| Compound | Space group | Case | measured | Method | Remark | Volume [Å³ per atom] |
|---|---|---|---|---|---|---|
| α-C2SiTi3 | - | - | volume 11.89 Å³/atom (diffraction) | DFT-PBE | - | 12.1 |
| Cu2S | Pn-3m | - | Cu2S (P43212): volume 15.02 Å³/atom (diffraction) | DFT-r2SCAN | - | 19.7 |
| cubic PbZrO3 | Pm-3m | - | PbZrO3 (Pbam): volume 14.27 Å³/atom (100 K, diffraction) | DFT (LDA) | - | 13.9 |
| Nb2SSe3 | P3m1 | - | - | vdW-DF | - | 24.1 |
| LiFeCl4 | Cmmm | - | - | DFT-PBE | not the ground state | 22.9 |
| half-Heusler YPdBi | F-43m | +3% uniaxial strain along [110] | - | DFT-PBE | - | 25.6 |
| CrNa2O4 | Cmcm | - | volume 13.84 Å³/atom (diffraction) | DFT-r2SCAN | - | 13.5 |
| ordered Ga0.5Al0.5P | Cm | - | - | MACE-MPA-0+D3(BJ) (machine-learned potential) | - | 20.3 |